At the r2SCAN level, As2 Bi2 Na1 Sc1 (Pmm2, #25) shows a mean atomic volume of 25.8 Å³/atom.

According to PBEsol, Co3 Ge4 Ni1 (R3, #146) has a mean atomic volume of 12.1 Å³/atom.

At the LDA level, Cu2AuSb (F-43m) shows a mean atomic volume of 16.0 Å³/atom.

According to PBEsol, C1 N4 Ti5 (I4/m, #87) (+0.8% (001) biaxial strain) has a mean atomic volume of 9.5 Å³/atom.

At the PBE level, Mg4SnSiO8 (P2/m) (at 3 GPa) shows a mean atomic volume of 10.1 Å³/atom.

At the GFN1-xTB (tight binding) level, As1 In6 P4 Sb1 (Cm, #8) shows a mean atomic volume of 27.8 Å³/atom.

According to r2SCAN, ordered Si0.5Ge0.5 (P3m1, #156) has a mean atomic volume of 21.3 Å³/atom.

At the PBE level, O4 Si1 Zr1 (Cmmm, #65) shows a mean atomic volume of 10.5 Å³/atom. Measurements on O4 Si1 Zr1 (I41/amd) find a volume of 10.99 Å³/atom (diffraction).

According to PBE, Ga1 O6 Sc3 (R32, #155) (R32 site ordering, fraction of unlike pairs = 50%) has a mean atomic volume of 11.5 Å³/atom.

According to SevenNet-l3i5 (machine-learned potential), orthorhombic LaMnO3 (-0.8% (001) biaxial strain) has a mean atomic volume of 12.6 Å³/atom. Experiment gives unstrained LaMnO3 (Pnma) a volume of 12.14 Å³/atom (diffraction).

According to PBE+D3(BJ), S3 Te1 V1 W1 (Pmn21, #31) has a mean atomic volume of 18.7 Å³/atom.

According to BLYP, As2 Ir1 Pb1 (R3m, #160) (4 GPa) has a mean atomic volume of 27.0 Å³/atom.

At the PBE level, cubic ZrO2 (Fm-3m, #225) shows a mean atomic volume of 11.2 Å³/atom. Experimentally, it has a volume of 10.99 Å³/atom (diffraction).

According to PBE, Cl6 Cs2 Ti1 W1 (P-3m1, #164) has a mean atomic volume of 28.3 Å³/atom.

According to EAM (force field), Fe3 Pd3 Pt2 (P-4m2, #115) has a mean atomic volume of 13.4 Å³/atom.

At the MACE-MPA-0 (machine-learned potential) level, In1 Mn2 O6 Sc1 (P-3m1, #164) shows a mean atomic volume of 12.0 Å³/atom.

At the PBE level, D019 Mg0.75Cd0.25 shows a mean atomic volume of 21.8 Å³/atom.

According to PBEsol+U, Al1 Se3 V1 (R32, #155) has a mean atomic volume of 20.5 Å³/atom.

According to r2SCAN, Bi1 Na1 S2 (R-3m, #166) has a mean atomic volume of 23.9 Å³/atom.

At the Stillinger-Weber (force field) level, ordered Cd0.5Hg0.25Zn0.25Se (Cm, #8) (+2% (001) biaxial strain) shows a mean atomic volume of 27.1 Å³/atom.

At the PW91 level, Be1 Li1 Sb1 (P63mc, #186) shows a mean atomic volume of 17.0 Å³/atom. In experiments on it, the volume is 16.78 Å³/atom (diffraction).

At the PBE level, Ca1 Se1 Te1 Zn1 (R3m, #160) (3 GPa) shows a mean atomic volume of 24.2 Å³/atom.

At the optB88-vdW level, wurtzite HgTe (P63mc) (started as wurtzite) shows a mean atomic volume of 36.6 Å³/atom. Experimentally, HgTe (F-43m) has a volume of 33.85 Å³/atom (diffraction).

According to PET-OMat-S+D3(BJ) (machine-learned potential), ordered GaTe0.5Se0.5 (R3m, #160) has a mean atomic volume of 27.0 Å³/atom.